DFT results

W-Ru-Ir compound WRuIr2 [I-4m2]
functional: PBEsol
frequency of the lowest Γ-point optical mode (negative values denote imaginary frequencies): 120.3 cm⁻¹

bismuth scandium aluminum oxide (Bi2ScAlO6) [R3]
functional: r2SCAN
calculated energy gap: 3.48 eV

hcp Ag [P63/mmc], +1% biaxial strain in the (11-20) plane
functional: HSEsol
density of states N(E) averaged over approximately EF ± 0.2 eV: 0.251 states/eV per atom
average vF: 14.43 10⁵ m/s
total energy per atom referenced to zero strain: 1.428 meV/atom
mean in-plane stress σ∥ (positive = tensile): 1.152 GPa

ordered Mg0.5Zn0.5Te [R3m]
functional: HSE06
calculated minimum direct energy gap: 2.260 eV

potassium aluminum thallium telluride (K2AlTlTe4) [I-42m]
functional: BEEF-vdW
bulk modulus B: 17 GPa

NiAs-type IrSn
functional: HSE06
volume per atom: 19.2 Å³/atom
observed: volume = 19.05 Å³/atom (diffraction)

lanthanum scandium gold silicide (LaScAuSi2) [I-4m2]
functional: r2SCAN
ρph(300 K) in the ab plane: 100.6 micro-ohm cm
c-axis electron-phonon resistivity at 300 K: 51.04 micro-ohm cm
total EPC strength λ: 0.502
mean free path le of conduction electrons at 300 K: 3.628 nm

potassium lithium tin selenide (K2Li2SnSe4) [C2/m]
functional: rev-vdW-DF2
volume per atom: 25.3 Å³/atom

calcium zirconium sulfide (Ca6ZrS8) [Fm-3m]
functional: r2SCAN
conduction-band effective mass: 0.66 m₀

Mo2CoP [Amm2]
functional: HISS
density of states N(E) averaged over approximately EF ± 0.2 eV: 0.129 states/eV per atom

Ga2BNSb2 [Imm2]
functional: r2SCAN
remark: without LO-TO splitting
highest Γ-point phonon frequency: 862 cm⁻¹

Ta2TiCo9 [P-3m1]
functional: MACE-MPA-0 (machine-learned potential)
bulk modulus B: 222 GPa